Calculated properties

[DFT-r2SCAN] InGaAl2P4 (Pm, monoclinic), -0.75% [010] uniaxial strain: lattice constant a = 6.470 Å, lattice constant b = 3.895 Å, lattice constant c = 13.67 Å, density = 3.495 g/cm³, mean distance to the nearest neighbour = 2.381 Å, shortest distance from P to its first shell of neighbours = 2.351 Å
[HSE06@PBE] MoSSe (P6_3mc, hexagonal), +1.6% [1-100] uniaxial strain (remark: doubtful: the k-points may have missed a band edge, or a crossing of bands): theoretical band gap = 1.10 eV; vs experiment: MoSSe (P3m1): optical gap 1.78 eV (film, 1 layer, 0 K, photoluminescence of the neutral exciton)
[DFT-PBEsol] MnI2 (manganese(II) iodide), two-dimensional crystal (remark: not the ground state; without LO-TO splitting): highest zone-center phonon frequency = 194 cm-1
[DFT-PBEsol] LiIn (Fd-3m): volume = 19.8 Å³/atom; vs experiment: volume 19.53 Å³/atom (diffraction)
[DFT-PBEsol] Pb3HfZr2O9 (P3m1, trigonal), +3% (0001) biaxial strain: energy relative to the unstrained cell = 20.52 meV/atom, mean in-plane stress, positive in tension = 7.699 GPa
[RPBE] alpha-V2O5 (Pmmn): theoretical band gap = 1.83 eV; vs experiment: band gap 2.17 eV
[rev-vdW-DF2] GaB3N2As2 (R3m, rhombohedral): density = 5.075 g/cm³, mean distance to the nearest neighbour = 1.757 Å, lattice constant a = 3.196 Å, lattice constant c = 31.06 Å, mean distance from the As site to its first shell of neighbours = 2.010 Å
[rev-vdW-DF2] NbSn2SSe5, two-dimensional crystal (remark: doubtful): work function = 5.62 eV
[CHGNet 0.3.0 (machine-learned potential)] LaZn2 (P6/mmm, hexagonal), external pressure of 2 GPa (remark: doubtful: it relaxed to a cell whose proportions differ from the given one's by over 8%): volume = 22.5 Å³/atom; vs experiment: LaZn2 (Imma) at ambient pressure: volume 23.00 Å³/atom (diffraction)
[DFT-PBE] MgAl2N2 (R-3m, rhombohedral): volume = 11.5 Å³/atom
[DFT-r2SCAN] Ta2O5 (tantalum pentoxide) (Pmm2, orthorhombic): volume = 12.5 Å³/atom; vs experiment: Ta2O5 (Pmmm): volume 12.73 Å³/atom (diffraction)
[DFT-PBE] fcc Fe (Fm-3m) (remark: not the ground state; doubtful): shear modulus (Hill average) = 141.0 GPa, Young's modulus (Hill average) = 336.0 GPa, elastic constant C11 = 306.1 GPa, elastic constant C12 = 119.3 GPa, elastic constant C44 = 185.8 GPa, Poisson's ratio (Hill average) = 0.192; vs experiment: Young's modulus 120 GPa (austenite (fcc), 1185 K, dynamic technique), C11 154 GPa (γ (fcc), single crystal, 1428 K, adiabatic, approximate), C12 122 GPa (fcc, 1428 K), C44 77 GPa (γ (fcc), single crystal, 1428 K, adiabatic, approximate); Fe (Im-3m): shear modulus 81.6 GPa (293 K); Fe (α, bcc, Im-3m): Poisson's ratio 0.29
[PET-OMat-S (machine-learned potential)] In2AlAs2Sb (Imm2): shear modulus (Hill average) = 25.82 GPa, Young's modulus (Hill average) = 65.79 GPa, Poisson's ratio (Hill average) = 0.274, Vickers hardness (empirical estimate) = 3.899 GPa, longitudinal speed of sound in a polycrystal = 4.104 km/s, transverse speed of sound in a polycrystal = 2.290 km/s
[PET-OMat-S (machine-learned potential)] PdHfO3 (R-3, rhombohedral): shear modulus (Hill average) = 46.65 GPa, Young's modulus (Hill average) = 126.3 GPa, elastic constant C11 = 237.3 GPa, elastic constant C12 = 152.4 GPa, elastic constant C13 = 98.94 GPa, elastic constant C33 = 167.7 GPa
[DFT (LDA)] K2PdC2 (P-3m1, trigonal): elastic constant C33 = 313.8 GPa, elastic constant C44 = 6.28 GPa, Poisson's ratio (Hill average) = 0.317
[DFT-PBE] zincblende silicon carbide, external pressure of 7.5 GPa: static dielectric constant = 10.1; vs experiment: SiC (3C, F-43m) at ambient pressure: static permittivity 9.7 (298 K)